First-principles data

Within r²SCAN+rVV10, LiGaBr3 in P21/m, monoclinic is found to have a volume of 26.4 Å³ per atom.

In2Te2Se in Cc, monoclinic was studied in r²SCAN+rVV10, where its volume equals 33.9 Å³ per atom.

Within r²SCAN+U, Ca2Fe9O13 in C2/m, monoclinic is found to have a volume of 10.7 Å³ per atom.

Within r2SCAN meta-GGA, ZnGeF6 in R-3 is found to have a volume of 11.8 Å³ per atom.

CaSiF6 (calcium hexafluorosilicate) in Fm-3m, cubic was studied in r2SCAN meta-GGA, where its volume equals 15.2 Å³ per atom.

In experiments on NaGeTaO5 (C2/c), the volume is 12.84 Å³/atom (diffraction). Within r2SCAN meta-GGA, NaGeTaO5 in C2/c is found to have a volume of 12.8 Å³ per atom.

MnSn2F6 in C2/c was studied in r²SCAN+U+rVV10, where its volume equals 16.9 Å³ per atom.

Mg2B25 in P-4n2, tetragonal was studied in r2SCAN meta-GGA, where its volume equals 7.7 Å³ per atom.

Sr4FeSbO8 in Cmmm was studied in r²SCAN+U, where its volume equals 14.1 Å³ per atom.

Zn4MnS5 in P3m1 was studied in r2SCAN meta-GGA, where its volume equals 19.9 Å³ per atom.

NdPd3S4 in Pm-3n, cubic was studied in r2SCAN meta-GGA, where its volume equals 19.1 Å³ per atom.

As measured, Ba2ZrO4 (I4/mmm) has a volume of 17.16 Å³/atom (diffraction). Ba2ZrO4 in Pbam was studied in r2SCAN meta-GGA, where its volume equals 17.0 Å³ per atom.

Fe2Co3Ge in P-3m1, trigonal was studied in r2SCAN meta-GGA, where its volume equals 11.6 Å³ per atom.

Within r2SCAN meta-GGA, double perovskite Sr2EuRuO6 is found to have a volume of 14.0 Å³ per atom.

Within r²SCAN+rVV10, Mn3PSe8 in R-3m is found to have a volume of 21.4 Å³ per atom.

Measurements on SmBO3 (P1) find a volume of 11.80 Å³/atom (diffraction). ν-samarium borate was studied in r2SCAN meta-GGA, where its volume equals 11.8 Å³ per atom.

Within r2SCAN meta-GGA, B19 MoRh is found to have a volume of 14.5 Å³ per atom.

Within r2SCAN meta-GGA, La4Zr3O12 in P-1, triclinic is found to have a volume of 15.0 Å³ per atom.

Within r²SCAN+rVV10, SrGa2Se4 (strontium selenogallate) in Cccm, orthorhombic is found to have a volume of 26.5 Å³ per atom.

UIBr3 in C2/m, monoclinic was studied in r²SCAN+rVV10, where its volume equals 36.7 Å³ per atom.

Within r2SCAN meta-GGA, Ba5Y2Al2ZrO13 in P63/mmc, hexagonal is found to have a volume of 16.8 Å³ per atom.

Within r2SCAN meta-GGA, Y3CuGeSe7 in P63 is found to have a volume of 23.5 Å³ per atom.

Ta2Se3 in P21/m was studied in r2SCAN meta-GGA, where its volume equals 20.4 Å³ per atom.

When UCuPO (P4/nmm) is measured, the volume is 14.70 Å³/atom (153 K, diffraction). Within r2SCAN meta-GGA, UCuPO in P4/nmm, tetragonal is found to have a volume of 14.8 Å³ per atom.

Within r²SCAN+rVV10, Rb2CuBr3 in Pnma, orthorhombic is found to have a volume of 31.7 Å³ per atom.

Within r²SCAN+rVV10, CdZnTeSe in I212121, orthorhombic is found to have a volume of 28.1 Å³ per atom.

Within r²SCAN+rVV10, Sr6Te5Se in C2/m, monoclinic is found to have a volume of 35.9 Å³ per atom.

Within r2SCAN meta-GGA, YbNi2P2 in I4/mmm, tetragonal is found to have a volume of 13.7 Å³ per atom.

Within r²SCAN+rVV10, K4Ru2OCl10 (potassium μ-oxo-bis(pentachlororuthenate(IV))) in I4/mmm, tetragonal is found to have a volume of 24.6 Å³ per atom.

Measurements on YCuS2 (Pnma) find a volume of 21.06 Å³/atom (diffraction). Within r2SCAN meta-GGA, YCuS2 in P212121 is found to have a volume of 20.0 Å³ per atom.

Within r2SCAN meta-GGA, Ta8W in I4/mmm is found to have a volume of 17.8 Å³ per atom.

MnGa2TeSe3 in P1, triclinic was studied in r²SCAN+rVV10, where its volume equals 26.2 Å³ per atom.